DFT results

Compound & Space group & System & experiment & Method & Remark & Calculated bandgap [eV] \\
\hline
Ti2Nb2CN3 & P4mm & (110) surface, 4.3 Å film & - & PBEsol & - & 0.00 \\
(0 1 0) monoclinic YO2 surface & C2/m & 5.6 Å thin film & - & HISS & - & 4.17 \\
kesterite-type Cu2ZnGeSe4 & - & - & band gap 1.38 eV (powder, diffuse reflectance) & HSE03 & - & 0.88 \\
orthorhombic Ca4MgTe4S & Immm & - & - & mBEEF & - & 2.40 \\
(0 1 0) orthorhombic Y4ZnGa3 surface & Imm2 & 8.6 Å thin film & - & r²SCAN & - & 0.00 \\
trigonal Rh5Co & P-3m1 & - & - & PBEsol & - & 0.00 \\
cubic Ti4Ru8SnGe3 & Pm-3m & - & - & r²SCAN & doubtful: the gap is so narrow that the bands may be crossed or inverted & 0.12 \\
orthorhombic MgCd2SSe2 & Imm2 & - & - & GW (G₀W₀@PBEsol) & - & 2.13 \\
(11-20) trigonal NaIrS2 surface & P-3m1 & 3.6 Å thin film & - & SCAN+rVV10 & - & 0.00 \\
(11-20) rhombohedral CaPuO4 surface & R-3m & 7.7 Å thin film & - & HSE06 & doubtful & 1.19 \\
Ba2Sr2PdAu3 & Pmm2 & - & - & PBEsol & - & 0.00 \\
(1 1 0) tetragonal HfZr4Zn surface & P4/mmm & 6.6 Å thin film & - & HSE06 & - & 0.00 \\